Computed values

| Compound | Space group | Case | experiment | Theory | VBM depth below vacuum [eV] |
|---|---|---|---|---|---|
| γ′-gallium(II) selenide | - | isolated sheet, 2 layers | GaSe (P-6m2): ionisation energy = 5.4 eV (ultraviolet photoemission in ultrahigh vacuum) | rev-vdW-DF2 | 5.63 |
| Ba3Se2Po | P-3m1 | (10-10) surface plane, 12.3 Å film | - | DFT (PBEsol) | 3.82 |
| Cd4HgSeTe4 | Imm2 | (010) surface plane, 11.4 Å film | - | r2SCAN meta-GGA | 5.48 |
| Pt2PdSe6 | P-31m | isolated sheet, 2 layers | - | HSE06+D3(BJ) | 5.34 |
| lithium azide | R-3m | (11-20) surface plane, 4.9 Å film | - | WC | 5.84 |
| InSiTe3 | P-31m | isolated sheet, 1 layer | - | rev-vdW-DF2 | 5.40 |
| Pb3SeTe2 | Immm | (001) surface plane, 13.4 Å film | - | LAK | 4.82 |
| Ruddlesden-Popper Ba2ZrO4 | I4/mmm | (100) surface, 8.3 Å film | - | DFT (PBEsol) | 3.88 |
| Cs2SrZn2Se4 | C2/m | (110) surface plane, 12.2 Å film | - | DFT (PBEsol) | 5.01 |
| CaTi2WO8 | C2/m | (100) surface plane, 3.5 Å film | - | optB86b-vdW | 5.14 |
| GdZnPO | R-3m | (11-20) surface plane, 3.9 Å film | - | DFT (PBEsol) | 4.64 |
| KGaH2 | Cmcm | (001) surface plane, 9.0 Å film | - | DFT-LDA | 2.80 |